Task: estimate the HSE06 result for trigonal Ni2HfP2 [P-3m1] (keeping the TaNi2P2 lattice).
Answer: computed band gap E_g 0.00 eV

Task: estimate the r2SCAN result for CN [Pnnm] (+1% uniaxial strain along [010], other dimensions held).
Answer: computed band gap E_g 4.08 eV

Task: estimate the DD-RSH-CAM result for orthorhombic BaS3 [Aea2].
Answer: computed band gap E_g 2.81 eV
Experiment gives BaS3 (P-421m) a band gap of 2.51 eV (nanostructure, diffuse reflectance).

Task: estimate the HSE06 result for monoclinic AlGaInPAs2 [Cm].
Answer: computed band gap E_g 1.82 eV

Task: estimate the DD-r2SCANH result for SrCa3S4 [P4/mmm] (-0.75% uniaxial strain along [110]).
Answer: computed band gap E_g 4.17 eV

Task: estimate the HISS+SOC result for monoclinic SrBaH3Cl [C2/m].
Answer: computed band gap E_g 3.29 eV

Task: estimate the LDA result for tetragonal Hg2CdSeTe2 [I-4m2].
Answer: computed band gap E_g 0.00 eV

Task: estimate the PBEsol result for trigonal Zn5Mg3S5Se3 [P3m1].
Answer: computed band gap E_g 1.45 eV

Task: estimate the HISS result for La2MgZnN [P4/mmm] (at 4.5 GPa).
Answer: computed band gap E_g 0.00 eV

Task: estimate the HISS result for orthorhombic Zn3VNb2Ti6 [Cmmm] (ε_biax = -1.2% in the (001) plane).
Answer: computed band gap E_g 0.00 eV

Task: estimate the HSEsol result for monoclinic Ag2Pt3Pd3 [P2/m].
Answer: computed band gap E_g 0.00 eV

Q: What does PBEsol give for monoclinic Pd2ScMg2 [C2/m] (+1.6% strain along the [001] axis, no transverse cell relaxation)?
A: The computed band gap E_g is 0.00 eV.

Q: What does r2SCAN give for tetragonal PtPdTi2Ge2 [P-4m2]?
A: The computed band gap E_g is 0.86 eV.

Q: What does r2SCAN give for orthorhombic ZnRu2Y2 [Immm] (shear strain of +2.4% between the [010] and [100] directions)?
A: The computed band gap E_g is 0.00 eV.

Task: estimate the optB88-vdW result for trigonal YCa2S3 [P-3m1].
Answer: computed band gap E_g 0.00 eV

Task: estimate the TM result for tetragonal AlMnCr [I4mm].
Answer: computed band gap E_g 0.00 eV